{"formula": "Ga3Al3As5Sb", "sg": "P3m1", "xc": "PET-OMat-S (machine-learned potential)", "lowest zone-centre optic mode frequency (negative when imaginary) [cm⁻¹]": 37.06}
{"formula": "orthorhombic SnCsClI2", "sg": "Pmmm", "case": "+1% biaxial strain in the (001) plane", "xc": "SevenNet-0 (machine-learned potential)", "strain energy per atom [meV/atom]": 0.710, "mean in-plane stress σ_∥ (positive = tensile) [GPa]": 0.252}
{"formula": "tetragonal hafnium zirconate", "sg": "P-4m2", "case": "+0.8% biaxial strain in the (110) plane", "xc": "PBEsol", "remark": "without LO-TO splitting", "highest phonon wavenumber at q = 0 (without LO–TO splitting) [cm⁻¹]": 651}
{"formula": "GeSiO4", "sg": "P21/c", "case": "+0.5% uniaxial strain along [010]", "xc": "HSE06@PBE", "theoretical minimum direct band gap [eV]": 4.947}
{"formula": "monoclinic magnesium metagermanate", "sg": "C2/m", "case": "+1.5% biaxial strain in the (001) plane", "xc": "PBEsol", "d_max from Ge to its first coordination shell [Å]": 1.744, "ε_⊥ (normal to the (001) plane) [%]": -1.345}
{"formula": "In2AlP2Sb", "sg": "Imm2", "case": "+2% uniaxial strain along [001], other dimensions held", "xc": "r²SCAN", "nearest-neighbor distance averaged over all atoms [Å]": 2.552, "shortest bond length from Al to its first coordination sphere [Å]": 2.455, "d_max from Al to its first coordination shell [Å]": 2.652}
{"formula": "orthorhombic WNbO4", "sg": "Pmn21", "xc": "r2SCAN+rVV10", "remark": "doubtful: it includes the strain energy of another functional's geometry", "formation enthalpy [eV per atom]": -2.43}
{"formula": "cubic Zn2Ta", "sg": "Fd-3m", "xc": "PBE", "total DOS at the Fermi energy [states/eV per atom]": 0.389, "G_H [GPa]": 94.52, "E_Hill [GPa]": 235.4, "C11 [GPa]": 284.7, "C12 [GPa]": 88.42, "C44 [GPa]": 92.18}
{"formula": "InBN2", "sg": "P-4m2", "case": "+0.5% uniaxial strain along [110]", "xc": "LDA", "lowest zone-centre optic mode frequency (negative when imaginary) [cm⁻¹]": 253.2}
{"formula": "cubic GeHfO3", "sg": "Pm-3m", "xc": "PBE", "formation enthalpy [eV per atom]": -2.09}
{"formula": "orthorhombic NiFe5", "sg": "Cmmm", "case": "+1.5% biaxial strain in the (001) plane", "xc": "PET-OMat-S (machine-learned potential)", "volume per atom [A^3/atom]": 11.8}
{"formula": "rhombohedral Ni2P2S3Se3", "sg": "R3", "xc": "r2SCAN+rVV10", "formation enthalpy [eV per atom]": -0.38}
{"formula": "trigonal Sn3SSeTe", "sg": "P3m1", "case": "on the lattice of Ge3SSeTe", "xc": "PBEsol", "nearest-neighbor distance averaged over all atoms [Å]": 2.781, "average first-shell bond length around the Sn site [Å]": 2.796}
{"formula": "tetragonal NbZrN2", "sg": "P4/mmm", "xc": "MACE-MPA-0 (machine-learned potential)", "remark": "without LO-TO splitting", "highest phonon wavenumber at q = 0 (without LO–TO splitting) [cm⁻¹]": 425}
{"formula": "orthorhombic Ag2W3", "sg": "Fmmm", "case": "+2.4% biaxial strain in the (100) plane", "xc": "PET-MAD-S 1.6 (machine-learned potential)", "strain energy per atom [meV/atom]": 13.66, "mean in-plane stress σ_∥ (positive = tensile) [GPa]": 5.405}
{"formula": "rutile hafnium(IV) oxide", "sg": "P42/mnm", "lab value": "HfO2 (P21/c): volume 11.53 Å³/atom (diffraction)", "xc": "PBEsol", "volume per atom [A^3/atom]": 12.4}
{"formula": "orthorhombic NiCoGeSi", "sg": "Pmm2", "case": "-1.2% biaxial strain in the (010) plane", "xc": "AM05", "volume per atom [A^3/atom]": 11.6}
{"formula": "trigonal SiGe", "sg": "P3m1", "xc": "MACE-MPA-0 (machine-learned potential)", "volume per atom [A^3/atom]": 21.7}
{"formula": "monoclinic Nb4Ta2C3", "sg": "C2/m", "case": "C2/m order with 50% unlike pairs", "xc": "PBEsol", "formation enthalpy [eV per atom]": -0.59}
{"formula": "monoclinic oxovanadium(V) phosphate", "sg": "C2/c", "xc": "HSE06", "theoretical electronic band gap [eV]": 2.29}
{"formula": "cubic Sc4MgP4O", "sg": "P-43m", "xc": "HSE03", "theoretical electronic band gap [eV]": 0.49}
{"formula": "alpha-NaS", "sg": "P-62m", "lab value": "a = 7.629, c = 5.394 Å (X-ray rotation and powder photographs), density 2.01 g/cm³ (α, Na2O2 type)", "xc": "PBE", "lattice parameter along the a axis [Å]": 7.671, "lattice parameter c [Å]": 5.383, "ρ [g/cm³]": 1.999, "nearest-neighbor distance averaged over all atoms [Å]": 2.523, "shortest bond length from S to its first coordination sphere [Å]": 2.137, "d_max from S to its first coordination shell [Å]": 2.155}
{"formula": "monoclinic MoTiSi2", "sg": "P21/m", "case": "-3.6% uniaxial strain along [001], other dimensions held", "xc": "MACE-MPA-0 (machine-learned potential)", "remark": "doubtful: it relaxed to a cell whose proportions differ from the given one's by over 8%", "strain energy per atom [meV/atom]": 15.29, "σ_uniaxial (tensile > 0) [GPa]": -9.770}
{"formula": "monoclinic Mo2W2Ta", "sg": "Cm", "xc": "PBEsol", "volume per atom [A^3/atom]": 15.9}
{"formula": "monoclinic GaIn2P3", "sg": "Cm", "case": "-1% biaxial strain in the (001) plane", "xc": "GLLB-SC", "electron band mass [m₀]": 0.12}
{"formula": "GeSb2STe3", "case": "sheet, +3% uniaxial strain in its plane, at right angles to a shortest lattice vector, other dimensions held", "xc": "r²SCAN", "remark": "doubtful", "CBM depth below vacuum [eV]": 4.74}
{"formula": "tetragonal Li4Fe4As3Bi", "sg": "P4mm", "case": "-0.8% uniaxial strain along [001]", "xc": "PBEsol", "lattice parameter along the a axis [Å]": 5.410, "lattice parameter c [Å]": 6.170, "ρ [g/cm³]": 6.298, "nearest-neighbor distance averaged over all atoms [Å]": 2.474, "shortest bond length from Bi to its first coordination sphere [Å]": 2.567, "d_max from Bi to its first coordination shell [Å]": 2.743}
{"formula": "InSb", "sg": "P4/mmm", "case": "started as P4/mmm", "lab value": "InSb (sphalerite, F-43m): band gap 0.17 eV (300 K, direct)", "xc": "HSE06", "theoretical electronic band gap [eV]": 0.00}
{"formula": "rock-salt LaP", "sg": "Fm-3m", "case": "-3% biaxial strain in the (001) plane", "xc": "PBE+D3(BJ)", "remark": "doubtful", "average DOS within approximately ±0.2 eV of the Fermi level [states/eV per atom]": 0.127}
{"formula": "orthorhombic SnCu2Ag", "sg": "Pmm2", "case": "-0.75% uniaxial strain along [001]", "xc": "PBEsol", "remark": "doubtful", "average DOS within approximately ±0.2 eV of the Fermi level [states/eV per atom]": 0.276}
{"formula": "orthorhombic Ga3InSb3As", "sg": "Amm2", "xc": "MACE-MPA-0 (machine-learned potential)", "formation enthalpy [eV per atom]": -0.14}
{"formula": "tetragonal Ni2VHf", "sg": "P4/mmm", "xc": "PBEsol", "lowest zone-centre optic mode frequency (negative when imaginary) [cm⁻¹]": 97.08}